Simulation summary

| formula | symmetry | system | theory | calculated Eg^dir [eV] | experiment |
|---|---|---|---|---|---|
| ScPb2NbO6 | P4/mmm, No. 123 | - | DFT (PBE) | 1.393 | ScPb2NbO6 (alloy, Pm-3m): band gap 3.2 eV (optical absorption edge) |
| CsTlBr3 | Fm-3m | - | GLLB-SC | 1.390 | - |
| ordered Hf0.5Zr0.5S2 | P2/m, No. 10 | - | DFT (PBEsol) | 0.811 | - |
| SnBiSbTe4 | - | 2D sheet | HSE06@PBE | 1.022 | - |
| Al2S3 | R-3c | +1% biaxial strain in the (0001) plane | HSE06@PBE | 3.740 | unstrained Al2S3 (P61): band gap 4.1 eV |
| wurtzite GaAs | P63mc | - | hybrid DFT (HSE06) | 1.160 | GaAs (sphalerite, F-43m): band gap 1.43 eV (at Γ) |
| Cd3Se2Te | Imm2, No. 44 | - | HSE06@PBE | 1.110 | - |
| Ba2ZrSnO6 | P4/mmm, No. 123 | - | revTPSS | 2.465 | BaZr0.5Sn0.5O3 (alloy, Pm-3m): band gap 4.2 eV (UV-vis diffuse reflectance at room temperature) |